Computed values

MgSe (I4̄3m); DFT-HSE06; calculated minimum direct band gap 3.986 eV; median energy of optical excitations 7.322 eV [observed: MgSe (zinc blende, F-43m): band gap = 4.05 eV (300 K)]
La₂ScInO₆ (P2₁/c); DFT-HSE06; calculated minimum direct band gap 5.243 eV
open-framework Si (Si24) (Cmcm), +0.8% uniaxial strain along [001]; GFN1-xTB (tight binding); calculated minimum direct band gap 0.542 eV [observed: unstrained Si (Cmcm): smallest direct gap = 1.51 eV (single crystal, optical absorption)]
KYbSe₂ (P6₃/mmc); ωB97X (remark: 4f levels left out); calculated minimum direct band gap 8.033 eV
TlGaF6 (R-3), -1.5% biaxial strain in the (0001) plane; revM06; calculated minimum direct band gap 7.325 eV
ramsdellite TiO2 (Pnma), +1.5% uniaxial strain along [010]; mBEEF; calculated minimum direct band gap 3.062 eV [observed: unstrained TiO2 (anatase, I41/amd): smallest direct gap = 3.98 eV (experiment quoted from earlier work)]
C₁₀H₆Tl₂F₄N₄ (C2/m), at 2 gigapascals; DD-r2SCANH; calculated minimum direct band gap 3.901 eV
Cd4Mn6TeS3Se6 (Pm), spins alternating (010) planes; DFT-HSE06; calculated minimum direct band gap 1.690 eV; largest single-site spin moment (m_max) 4.471 μB
Sc₂O₃ (Pbca); DFT-HSE06; calculated minimum direct band gap 5.822 eV [observed: Sc2O3 (Ia-3): band gap = 6.0 eV (approximate)]
KAgC₂N₂ (R3̄m), uniaxially strained by -3% along [11̄00], zero transverse strain; DFT (LDA); calculated minimum direct band gap 3.279 eV
trirutile-type Li₂TiF₆; rSCAN; calculated minimum direct band gap 5.248 eV
cubic CsPbBr₃ (Pm3̄m); DFT-r2SCAN; calculated minimum direct band gap 2.059 eV